Sn2HgMgNa2 (space group P4/mmm, No. 123) by r²SCAN+rVV10 => mean atomic volume 24.1 Å^3/atom
BeAl3ZrO3(BO3)3 (space group R32) by r2SCAN meta-GGA => optical dielectric constant calculated with r2SCAN 3.46
Ti3B2C2 (space group R-3m, No. 166) by r²SCAN, from the Fermi surface => mean intraband plasma frequency 3.84 eV
BaGa2Te4 (space group Cccm) by Slack's formula on r²SCAN's elastic constants => Slack-model lattice thermal conductivity κL at 300 K 1.3 W/(m K)
CsCl-type HgLi by r²SCAN+rVV10, for the best-conducting or the mean polarisation => first plasmon energy Ep (best-conducting or mean polarisation) 5.99 eV
SmScO3 (space group Pnma) by r2SCAN meta-GGA (remark: 4f moments left out) => total magnetic moment per atom 0.00 μB/atom
Ag4IBr4Cl (space group Cm, No. 8) by r²SCAN+rVV10 => total magnetic moment per atom 0.00 μB/atom
delafossite RhAgO2 (space group R-3m, No. 166) by r2SCAN meta-GGA => calculated bandgap energy 0.85 eV [observed: optical gap 1.7 eV (the onset of absorption, at an unstated temperature, by diffuse reflectance, on a powder in KBr)]
HgMg2 (space group Pmma, No. 51) by r2SCAN meta-GGA => theoretical density 6.57 g/cc, E_coh 1.46 eV atom⁻¹, DOS at the Fermi level 0.345 per eV per atom
potassium dimolybdate (space group P-1, No. 2) by an independent-particle absorption spectrum (r²SCAN, shifted to HSE06's gap) => optical birefringence at 589 nm 0.130, n(589 nm) 1.97, calculated optical absorption edge minus bandgap 0.01 eV
Au2BaGeSe4 (space group P-42_1c, No. 114) by r²SCAN+rVV10 => total magnetic moment per atom 0.00 μB/atom
CrBaS2 (space group P4/nmm, No. 129) by r²SCAN+rVV10 => total magnetic moment per atom 0.00 μB/atom
MoTi3Zr3Sb2 (space group P-62m, No. 189) by r2SCAN meta-GGA => enthalpy of formation -0.47 eV atom⁻¹
CuAs2 (space group Pa-3) by r2SCAN meta-GGA => mean atomic volume 17.4 Å^3/atom
Zn2OF2 (space group C2/c, No. 15) by HSE06 hybrid DFT => calculated minimum direct band gap 3.32 eV
NiYbBC (space group P4/nmm, No. 129) by r2SCAN meta-GGA => maximum local moment m_max 0.61 μB, μ0M 0.00 T, modulus of the electron spin polarization P(EF) 0.0 %, min(E_non-FM) − EFM -6 meV per magnetic atom
Be2Pd3 (space group I4/mmm, No. 139) by phonons alone in PBEsol, at 300 K => electronic mean free path ℓ at T = 300 K 24.1 nm
HgBa2SbO6 (space group R-3, No. 148) by r2SCAN meta-GGA => theoretical density 7.71 g/cc, E_hull (compound itself excluded from the hull) 72 meV/atom, E_coh 4.30 eV atom⁻¹, DOS at the Fermi level 0.32 per eV per atom
RhZr4As (space group I422, No. 97) by r²SCAN+rVV10 => total magnetic moment per atom 0.00 μB/atom
osmium tetraphosphide (space group C2/m, No. 12) by r2SCAN meta-GGA => mean atomic volume 18.4 Å^3/atom
MnLiBr4 (space group P2_1/c, No. 14) by r²SCAN+U => total magnetic moment per atom 0.67 μB/atom
N-phase sodium niobate by r²SCAN, of the electrons alone, at long wavelengths => RI 2.187, refractive index anisotropy (Δn) 0.079
GaSeBr (space group P6_3mc, No. 186) by HSE06+D3 => calculated bandgap energy 2.70 eV
Ga2Ir3Y (space group P6mm, No. 183) by r2SCAN meta-GGA => mean atomic volume 17.1 Å^3/atom